Calculated properties

- monoclinic In<sub>3</sub>GaP<sub>2</sub>As<sub>2</sub> in Cm, (010)-oriented surface, 6.2 Å thin film: MS2 calculated electronic band gap 0.54 eV
- cubic Cs<sub>2</sub>PtH<sub>6</sub> in Fm-3m, (110)-oriented surface, 12.5 Å thin film: HSE06@PBE calculated electronic band gap 4.74 eV
- CdO in F-43m, (110) surface, 10.8 Å film: HSE06 hybrid DFT calculated electronic band gap 1.50 eV [observed: bulk CdO (phase not stated): band gap = 0.84 eV (indirect)]
- rhombohedral PtTe in R-3m, (11-20)-oriented surface, 4.0 Å thin film: DFT-LDA calculated electronic band gap 0.00 eV [observed: bulk PtTe (R-3m): band gap = 0 eV (a metal, no gap)]
- rhombohedral Ga<sub>4</sub>P<sub>2</sub>AsSb in R3m, (11-20)-oriented surface, 4.0 Å thin film: DFT (PBEsol) calculated electronic band gap 1.55 eV
- ThOs2Si2 in I4/mmm, (100) surface, 8.4 Å film: r2SCAN meta-GGA calculated electronic band gap 0.00 eV
- monoclinic SrZn<sub>2</sub>P<sub>2</sub> in C2/m: HSE06+D3(BJ) calculated electronic band gap 1.47 eV [observed: SrZn2P2 (P-3m1): band gap = 1.7 eV (powder, diffuse reflectance)]
- chalcopyrite ZnGeP<sub>2</sub>, (110)-oriented surface, 7.8 Å thin film: HSE06@PBE calculated electronic band gap 1.37 eV [observed: bulk ZnGeP2 (chalcopyrite, I-42d): band gap = 2.2 eV (0 K, direct)]
- rhombohedral AuCd in R-3m, (11-20)-oriented surface, 10.5 Å thin film: DFT (PBEsol) calculated electronic band gap 0.00 eV
- chalcopyrite AgGaS<sub>2</sub>: HSE06@PBE calculated electronic band gap 2.03 eV [observed: band gap = 2.73 eV]
- B1 BaSe, (001)-oriented surface, 16.4 Å thin film: HSE06@PBE calculated electronic band gap 2.69 eV [observed: bulk BaSe (Fm-3m): band gap = 3.7 eV]
- hexagonal WS<sub>2</sub> in P6<sub>3</sub>/mmc, two-dimensional (2D) nanosheet, 3-layer-thick film: PBE+D3(BJ) calculated electronic band gap 1.15 eV [observed: WS2 (2H monolayer, P63/mmc): optical gap = 1.95 eV (monolayer, film, 280 K, photoluminescence)]